Computed values

Formula  Symmetry  System  Functional  Calculated band gap [eV]  measured
TiSiC2  R3m  -  HSE06  1.75  -
wolframite-type InVO4  #13  -0.75% equibiaxial strain in (100)  HSE06  3.09  -
monoclinic Al3 As1 In1 N3  #6  under 16 GPa  r²SCAN  0.00  -
tetragonal Ga1 Hf2 Pb3  #115  under 3 GPa  PBEsol  0.00  -
tetragonal ordered Ti0.75Hf0.25Zn  #123  -  HSE06  0.00  -
Na2LiAu3C6  R32  -  HISS  3.11  -
rhombohedral C1 Ge3  #166  -  HSEsol  0.00  -
monoclinic ordered MgS0.6Se0.4  #8  +1.2% equibiaxial strain in (001)  r²SCAN+rVV10  3.45  -
Ba3GaO5  I4/mcm  -  PBEsol  0.00  -
monoclinic Ag2CO3  -  +0.75% equibiaxial strain in (010)  HSE06  2.09  unstrained Ag2CO3 (monoclinic, P21/m): band gap 2.5 eV
orthorhombic Ca3 Ge1 O1  #74  -  HSE06  0.62  optical gap 0.8 eV (from a Tauc plot for a direct gap, at room temperature, by diffuse reflectance, on a pressed powder)
hexagonal Mo1 N2  #187  +1.5% equibiaxial strain in (0001)  r²SCAN  0.89  -